When Cs2LiNbSe4 (space group No. 5) is calculated with HSEsol, the cell volume per atom is 34.4 A^3/atom.

When Cu4Si3 (space group P21/m) is calculated with DFT (r2SCAN), the cell volume per atom is 14.1 A^3/atom.

When CoSn2Si2 (space group No. 1) is calculated with DFT (r2SCAN), the cell volume per atom is 21.9 A^3/atom.

When NiTi2Te5 (space group No. 6) is calculated with r2SCAN+rVV10, the cell volume per atom is 25.5 A^3/atom.

We ran DFT (r2SCAN) on ScCoNi4 (space group No. 216) and found that its cell volume per atom is 12.3 A^3/atom.

We ran DFT (r2SCAN) on Al2Si (space group Pmma) (no spin) and found that its cell volume per atom is 17.5 A^3/atom.

When CrB-type niobium monoboride is calculated with DFT (r2SCAN), the cell volume per atom is 11.4 A^3/atom. Measurements on it find a volume of 11.39 Å³/atom (diffraction).

When titanium tetrafluoride (space group No. 113) is calculated with r2SCAN+rVV10, the cell volume per atom is 12.2 A^3/atom.

When Ni2TiSiO6 (space group P6322) is calculated with r2SCAN+U, the cell volume per atom is 9.9 A^3/atom.

When Hf3MoN6 (space group No. 33) is calculated with DFT (r2SCAN), the cell volume per atom is 13.0 A^3/atom.

We ran r2SCAN+rVV10 on SnVO3F (space group C2/m) and found that its cell volume per atom is 10.7 A^3/atom.

When Lu2NiFeO6 (space group No. 14) is calculated with r2SCAN+U, the cell volume per atom is 10.7 A^3/atom.

We ran DFT (r2SCAN) on Cd3OsO6 (space group Ia-3) and found that its cell volume per atom is 13.2 A^3/atom.

We ran DFT (r2SCAN) on Ca2RuO5 (space group No. 5) and found that its cell volume per atom is 12.0 A^3/atom.

When ScMgAg (space group P-62m) is calculated with DFT (r2SCAN), the cell volume per atom is 20.7 A^3/atom.

When SrScO (space group No. 63) is calculated with DFT (r2SCAN), the cell volume per atom is 26.4 A^3/atom.

When Zn2MnSnO6 (space group No. 163) is calculated with r2SCAN+U+rVV10, the cell volume per atom is 10.6 A^3/atom.

We ran r2SCAN+rVV10 on AgSn2Bi3 (space group No. 166) and found that its cell volume per atom is 32.3 A^3/atom.

When ordered IrSn0.5Si0.5 (space group No. 59) is calculated with DFT (r2SCAN), the cell volume per atom is 16.8 A^3/atom.

When Cs2HgPb (space group Cmcm) is calculated with DFT (r2SCAN), the cell volume per atom is 49.0 A^3/atom.

We ran r2SCAN+rVV10 on AgSc2O2(PO4) (space group No. 2) and found that its cell volume per atom is 11.8 A^3/atom.

We ran r2SCAN+rVV10 on Sc2SnSe5 (space group No. 12) and found that its cell volume per atom is 25.4 A^3/atom.

We ran DFT (r2SCAN) on Ta2Fe3Co (space group No. 166) and found that its cell volume per atom is 13.1 A^3/atom.

When Li3Be2As2Cl (space group No. 139) is calculated with DFT (r2SCAN), the cell volume per atom is 15.3 A^3/atom.

When Li6SbN (space group No. 67) is calculated with r2SCAN+rVV10, the cell volume per atom is 14.3 A^3/atom.

We ran r2SCAN+rVV10 on Ni2CuC2 (space group No. 164) and found that its cell volume per atom is 10.4 A^3/atom.

We ran DFT (r2SCAN) on GeTaN3 (space group C2/m) and found that its cell volume per atom is 11.6 A^3/atom.

We ran DFT (r2SCAN) on ScIn3O6 (space group No. 5) and found that its cell volume per atom is 12.8 A^3/atom.

We ran DFT (r2SCAN) on NbMn3Os2 (space group C2/m) and found that its cell volume per atom is 14.6 A^3/atom.

We ran DFT (r2SCAN) on YNb3C3 (space group R3m) and found that its cell volume per atom is 13.7 A^3/atom.

When ZnScInSe4 (space group No. 15) is calculated with r2SCAN+rVV10, the cell volume per atom is 25.2 A^3/atom.

We ran DFT (r2SCAN) on Fe2NiSb2 (space group No. 187) and found that its cell volume per atom is 16.6 A^3/atom.